Simulation summary

Task: estimate the DFT (r2SCAN) result for the (100) surface of AgTlI2 in I4/mcm (12.3 Å film).
Answer: theoretical smallest direct gap 1.862 eV

As measured, bulk ZnAl2Se4 (I-4) has a band gap of 3.68 eV (single crystal, 10 K, direct, from A exciton series limit, E||c, excitonic reflection spectra).
Task: estimate the sX-LDA result for a (1 0 1)-oriented tetragonal ZnAl2Se4 surface in I-42m, No. 121 (film thickness 4.9 Å).
Answer: theoretical smallest direct gap 2.272 eV

In experiments on bulk LuPO4 (I41/amd), the band gap is 8.27 eV (approximate value).
Task: estimate the HISS result for the (001) surface of LuPO4 in I41/a (5.5 Å film).
Answer: theoretical smallest direct gap 7.374 eV

Experiment gives bulk Ga2Se3 (α, sphalerite, F-43m) a smallest direct gap of 2.1 eV.
Q: What does HISS give for a two-dimensional crystal of monoclinic Ga2Se3 in C2/m, No. 12 (2L)?
A: The theoretical smallest direct gap is 2.407 eV and the harmonic mean of the directional hole effective masses is 0.360 m0.

Experiment gives bulk BiTaO4 (P-1) a band gap of 3.06 eV (powder, UV-vis diffuse reflectance).
Q: What does WC give for a (0 1 0)-oriented monoclinic BiTaO4 surface in Cm, No. 8 (film thickness 7.9 Å)?
A: The theoretical smallest direct gap is 3.170 eV.

Q: What does hybrid DFT (HSE06) give for a (0 1 0)-oriented monoclinic Ga2PSb surface in Cm, No. 8 (film thickness 4.1 Å)?
A: The theoretical smallest direct gap is 2.255 eV.

Q: What does TM give for monoclinic IrSbP in P21/c, No. 14?
A: The theoretical smallest direct gap is 1.034 eV.

Task: estimate the DFT (r2SCAN) result for a (0 0 1)-oriented monoclinic SrY2F8 surface in C2, No. 5 (film thickness 5.1 Å).
Answer: theoretical smallest direct gap 7.556 eV

Q: What does vdW-DF2 give for a (11-20)-oriented rhombohedral MgPb4S2Se3 surface in R3m, No. 160 (film thickness 6.2 Å) (remark: doubtful: the cells may differ in a second way, such as a distortion that only some of them made, so their differences needn't come from the stated change)?
A: The theoretical smallest direct gap is 0.689 eV.

Q: What does DFT (PBEsol) give for a (11-20)-oriented rhombohedral CsBiSTe surface in R3m, No. 160 (film thickness 6.5 Å)?
A: The theoretical smallest direct gap is 1.151 eV.

Task: estimate the DFT (PBEsol) result for a (1 1 0)-oriented orthorhombic SrCaHgP2 surface in Cmc21, No. 36 (film thickness 12.3 Å).
Answer: theoretical smallest direct gap 0.772 eV

Q: What does SG4 give for a (1 1 0)-oriented monoclinic Ba2Zr3O8 surface in C2/m, No. 12 (film thickness 5.7 Å)?
A: The theoretical smallest direct gap is 3.700 eV.